{"compound": "Zn4S3Se", "space_group": "P3m1", "system": "+2% uniaxial strain along [11-20], other dimensions held", "method": "GGA-PBEsol", "average electron effective mass [m_e]": 0.15}
{"compound": "WReO6", "system": "atomically thin sheet", "method": "PET-MAD-S 1.6 (machine-learned potential)", "min. optical phonon freq. at Γ (imag. as negative) [cm^-1]": 54.14}
{"compound": "gamma-gallium monoselenide", "system": "+3% biaxial strain in the (0001) plane", "method": "HSEsol", "calculated minimum direct band gap [eV]": 0.769, "lab value": "unstrained GaSe (R3m): band gap 2.0 eV"}
{"compound": "Au3Cd3AlAs", "space_group": "Pmm2", "method": "GGA-PBEsol", "volumetric mass density [g cm⁻³]": 11.60, "mean NN distance [Å]": 2.796, "lattice parameter along the a axis [Å]": 2.982, "cell parameter along the b axis [Å]": 10.06, "lattice parameter c [Å]": 4.913, "mean distance between the Au site and its first-shell neighbors [Å]": 2.963}
{"compound": "La2Pd2ZnSn", "space_group": "Pc", "system": "+2.4% biaxial strain in the (100) plane, other dimensions held", "method": "r²SCAN", "near-Fermi-level density of states (DOS, window half-width ≈ 0.4 eV) [states/eV per atom]": 0.606, "ΔE vs. the undeformed cell [meV/atom]": 11.41, "average in-plane stress (σ_xx + σ_yy)/2 (tensile > 0) [GPa]": 2.971}
{"compound": "gold", "method": "GGA-PBE", "cell volume per atom [A^3/atom]": 18, "lab value": "volume 16.96 Å³/atom (diffraction)"}
{"compound": "WNiAl3", "space_group": "I4mm", "system": "at 10 GPa", "method": "rev-vdW-DF2", "cell volume per atom [A^3/atom]": 13}
{"compound": "wurtzite SiGe", "space_group": "P63mc", "system": "-2.25% uniaxial strain along [1-100]", "method": "GGA-PBE", "remark": "doubtful: so small a gap may close between the k-points", "calculated band-gap energy [eV]": 0.1, "lab value": "Si0.5Ge0.5 (alloy, amorphous): optical gap 1.43 eV (film, hydrogenated a-Si,Ge:H, about 50 at.% Ge, magnetron sputtered, Tauc plot)"}
{"compound": "Cs2ClBr", "space_group": "P4mm", "system": "-1% biaxial strain in the (001) plane", "method": "GGA-PBE", "remark": "doubtful", "reciprocal of the direction-averaged inverse hole effective mass [m_e]": 1.838}
{"compound": "Pb2SSe", "space_group": "P4/nmm", "method": "r²SCAN+rVV10", "remark": "without LO-TO splitting", "maximum zone-center phonon frequency (no LO-TO splitting) [cm^-1]": 185}
{"compound": "B1 beryllium telluride", "method": "GGA-PBE", "volumetric mass density [g cm⁻³]": 5.910, "mean NN distance [Å]": 2.677, "lattice parameter along the a axis [Å]": 5.355, "closest interatomic contact involving beryllium [Å]": 2.677, "lab value": "BeTe (zincblende, F-43m): density 5.09 g/cm³ (calculated (X-ray) density)"}
{"compound": "Te2V2O9", "space_group": "Fdd2", "method": "PBE+U", "lattice parameter along the a axis [Å]": 6.978, "cell parameter along the b axis [Å]": 28.98, "lattice parameter c [Å]": 7.244, "lab value": "a = 6.794, b = 28.01, c = 7.218 Å (diffraction, on the paper's own axes)"}
{"compound": "Zr3HfO8", "space_group": "Pmmm", "method": "DFT-LDA", "calculated minimum direct band gap [eV]": 3.236}
{"compound": "Cd4Te3Se", "space_group": "P-43m", "system": "-3% biaxial strain in the (111) plane", "method": "Stillinger-Weber (force field)", "cell volume per atom [A^3/atom]": 31}
{"compound": "BaLi2S2", "space_group": "P-3m1", "method": "GGA-PBE", "cell volume per atom [A^3/atom]": 23}
{"compound": "FeRu", "space_group": "Pm-3m", "system": "-1% biaxial strain in the (001) plane", "method": "GGA-PBE", "near-Fermi-level density of states (DOS, window half-width ≈ 0.4 eV) [states/eV per atom]": 0.946, "largest atomic spin magnetic moment [μB]": 2.500}